First-principles data

According to DFT-PBE, ruthenium aluminide (RuAl) [P4/mmm] (with the lattice vectors of RuIr) (remark: doubtful) has an average Fermi velocity of 4.375 10⁵ m/s.

According to DFT-PBE, hcp cadmium (-0.75% equibiaxial strain in (101̄0)) has an average Fermi velocity of 12.28 10⁵ m/s, an orientationally averaged unscreened plasma frequency of 8.114 eV, a (ρλ)_avg over directions of 11.02 10⁻¹⁶ Ω m² and a mean biaxial stress (tension positive) of -0.736 GPa.

At the DFT-PBEsol level, TiGe [P6₃/mmc] (remark: doubtful) shows an average Fermi velocity of 2.837 10⁵ m/s.

At the PW91 level, alpha-Zr [P63/mmc] (remark: doubtful) shows an average Fermi velocity of 2.902 10⁵ m/s.

According to LDA+SOC, hcp rhenium (remark: doubtful) has an average Fermi velocity of 4.991 10⁵ m/s.

At the DFT-PBEsol level, AuCu3-type ScGa₃ (-0.75% equibiaxial strain in (111)) (remark: doubtful) shows an average Fermi velocity of 6.126 10⁵ m/s.

At the DFT-PBE level, AuAg₂In [P3m1] (remark: doubtful) shows an average Fermi velocity of 11.92 10⁵ m/s.

At the DFT-PBE level, Ti₂CuAl [P4/mmm] (remark: doubtful) shows an average Fermi velocity of 2.444 10⁵ m/s.

In experiments on ReO3 (Pm-3m), the plasma energy is 5.5 eV (by Drude analysis of optical data, on a bulk sample). According to DFT-PBEsol, cubic rhenium trioxide [Pm3̄m] (-2.25% axial strain along [110] at fixed cross-section) has an average Fermi velocity of 8.929 10⁵ m/s, an orientationally averaged unscreened plasma frequency of 5.946 eV, a (ρλ)_avg over directions of 12.71 10⁻¹⁶ Ω m², a strain energy E_s of 9.167 meV atom⁻¹ and an applied uniaxial stress (σ > 0 for tension) of -10.17 GPa.

According to r2SCAN+D3(BJ), Au₂CuIn [P6̄m2] (remark: doubtful) has an average Fermi velocity of 10.01 10⁵ m/s.

At the r2SCAN+rVV10 level, ε-titanium hydride (remark: doubtful) shows an average Fermi velocity of 2.757 10⁵ m/s.

At the DFT-PBE level, W3Ni [Pm-3m] (remark: doubtful) shows an average Fermi velocity of 4.709 10⁵ m/s.

At the AM05 level, B2 cobalt aluminide (remark: doubtful) shows an average Fermi velocity of 3.264 10⁵ m/s.

According to optB86b-vdW, bcc silver has an average Fermi velocity of 13.76 10⁵ m/s and a ΔE vs. FCC of 37.72 meV atom⁻¹.

At the DFT (LDA) level, hcp Mg [P63/mmc] (at 0.5 GPa) shows an average Fermi velocity of 10.74 10⁵ m/s.

According to PBE+SOC, B2 HfRu [Pm-3m] (remark: doubtful) has an average Fermi velocity of 6.218 10⁵ m/s.

At the DFT-r2SCAN level, hcp osmium (remark: doubtful) shows an average Fermi velocity of 8.195 10⁵ m/s.

According to DFT-PBE, CsCl-type TaMo (with the lattice vectors of WMo) (remark: doubtful) has an average Fermi velocity of 8.427 10⁵ m/s.

At the WC+SOC level, nickeline (nickel arsenide) [P6₃/mmc] (remark: doubtful) shows an average Fermi velocity of 5.341 10⁵ m/s.

According to DFT-PBEsol, antimony monoiodide (SbI) [P6₃/mmc] (remark: doubtful) has an average Fermi velocity of 7.453 10⁵ m/s.

At the DFT-PBEsol level, AuCu3-type YIn3 [Pm-3m] (at 2 GPa) (remark: doubtful) shows an average Fermi velocity of 7.063 10⁵ m/s.

At the rSCAN level, α-Ta2C [P-3m1] (at 3 GPa) (remark: doubtful) shows an average Fermi velocity of 4.553 10⁵ m/s.

According to DFT-PBE, WC-type zirconium monotelluride has an average Fermi velocity of 2.761 10⁵ m/s.

At the MS2 level, CuCd [P4/mmm] (with the lattice vectors of PdCd) (remark: doubtful) shows an average Fermi velocity of 13.66 10⁵ m/s.

According to DFT-PBE, D022 vanadium trialuminide (+3% equibiaxial strain in (001)) has an average Fermi velocity of 2.080 10⁵ m/s.

At the DFT-PBEsol level, RhCuAl₂ [P3m1] shows an average Fermi velocity of 5.600 10⁵ m/s, a shear modulus (VRH average) of 50.98 GPa, a Hill-averaged Young's modulus of 136.0 GPa, an elastic constant C11 of 205.3 GPa, an elastic constant C12 of 93.54 GPa and an elastic constant C13 of 93.00 GPa.

At the DFT-PBE level, AgCuSn₂ [Pmm2] (remark: doubtful) shows an average Fermi velocity of 9.308 10⁵ m/s.

At the optB88-vdW level, RhAl₃ [Pm3̄m] (remark: doubtful) shows an average Fermi velocity of 5.834 10⁵ m/s.

According to DFT-r2SCAN, LaIn₃ [Pm3̄m] (+4.5% axial strain in the [110] direction) (remark: doubtful) has an average Fermi velocity of 6.071 10⁵ m/s and a strain energy E_s of 12.32 meV atom⁻¹.

At the DFT (LDA) level, SrSi [Cmcm] (remark: doubtful) shows an average Fermi velocity of 3.524 10⁵ m/s.

At the DFT (LDA) level, TaNbC [P3m1] (remark: doubtful) shows an average Fermi velocity of 3.132 10⁵ m/s.

According to LAK, SrSn [Cmcm] (remark: doubtful) has an average Fermi velocity of 3.645 10⁵ m/s.